Computed values

At the SCAN level, Zr on the Y site (ZrY) (next to 12 Si) in Y2PtSi3 [P6/mmm, hexagonal] (1 of 8 replaced) (remark: doubtful: it includes the strain energy of another functional's geometry) shows an energy of substitution of 0.89 eV.
According to PET-MAD-S 1.6 (machine-learned potential), Hf2Pt2AlBi [I-42d, tetragonal] has an incompressibility of 130 GPa.
According to PET-OMat-S+D3(BJ) (machine-learned potential), Zn on the Au site (ZnAu) (site 1 of 3) in ScAu3O6 [P-1, triclinic] (1 of 9 replaced) has an energy of substitution of -1.54 eV.
According to HSE06, La on the Sc site (LaSc) in monoclinic wolframite ScNbO4 (1 of 4 replaced) has a theoretical max. energy gap near E_F of 5.127 eV and a theoretical E_LUMO − E_HOMO of 5.127 eV. Measurements on undoped ScNbO4 (monoclinic wolframite-type, P2/c) find a band gap of 4.8 eV (powder, UV-vis diffuse reflectance).